* GaAlN2 (Cm): DFT-PBEsol theoretical lowest direct band-gap energy E_dir 2.841 eV
* ZrTiN2 (R-3m), (0001) in-plane biaxial strain of -3.6%: DFT-PBE electronic DOS in a window of about ±0.2 eV centered on the Fermi energy 0.368 states/eV per atom, energy relative to the unstrained structure 41.46 meV atom⁻¹, mean in-plane normal stress in the tension-positive convention -17.50 GPa
* Co4Cu3Al7 (P3m1), [11-20] axis strained uniaxially by -0.8%: DFT-PBE electronic DOS in a window of about ±0.4 eV centered on the Fermi energy 0.633 states/eV per atom, spin polarization near the Fermi level -30.75 %, maximum local spin moment 1.187 Bohr magnetons, energy relative to the unstrained structure 0.363 meV atom⁻¹, uniaxial stress σ (positive in tension) -1.123 GPa
* NaLiIr2O4 (P2/m), (010) in-plane biaxial strain of +2.4%: GW (G₀W₀@PBE) theoretical lowest direct band-gap energy E_dir 2.511 eV
* BVO4 (I-4), [110] axis strained uniaxially by +0.8%: DFT-PBEsol (remark: without LO-TO splitting) highest optical phonon frequency at Γ 1083 1/cm
* Hf3MoC4 (R-3m): PET-MAD-S 1.6 (machine-learned potential) bulk modulus 246 GPa
* Ba2LaSbO6 (R-3), (0001) in-plane biaxial strain of +2%: DFT (LDA) energy relative to the unstrained structure 8.338 meV atom⁻¹, mean in-plane normal stress in the tension-positive convention 4.478 GPa
* titanium(II) sulfide (TiS) (R-3m): DFT-PBEsol electronic DOS in a window of about ±0.2 eV centered on the Fermi energy 0.811 states/eV per atom
* MgZn2O3 (P3m1): DFT-PBEsol volume per atom 11.9 Å³ per atom
* L10 iron palladium, non-spin-polarized: DFT-PBEsol volume per atom 12.3 Å³ per atom
* calcium sulphate (CaSO4) (F-43m), [001] axis strained uniaxially by +0.5%: MACE-MPA-0+D3(BJ) (machine-learned potential) lowest optical phonon frequency at Γ (imaginary shown as negative) -66.59 1/cm
* Cd4SSe2Te (P3m1): DFT (LDA) lowest optical phonon frequency at Γ (imaginary shown as negative) 20.62 1/cm
* 1T-hafnium(IV) selenide, (0001) in-plane biaxial strain of +1%: HSE06@PBE theoretical VBM–CBM gap 1.06 eV; vs lab value: unstrained HfSe2 (P-3m1): band gap = 1.1 eV
* rock-salt TiN (Fm-3m): DFT-r2SCAN electronic DOS in a window of about ±0.2 eV centered on the Fermi energy 0.409 states/eV per atom, avg. Fermi velocity v_F 7.299 10⁵ m/s
* Li3Co4NbO8 (C2/m): PBE+U lattice constant a 10.32 Å, b 6.094 Å, unit cell dimension c 6.096 Å, angle between the a and c axes of the conventional cell 125.9 deg
* Ca3Pb (Pm-3m), (110) in-plane biaxial strain of +2%: PET-OMat-S (machine-learned potential) volume per atom 34.1 Å³ per atom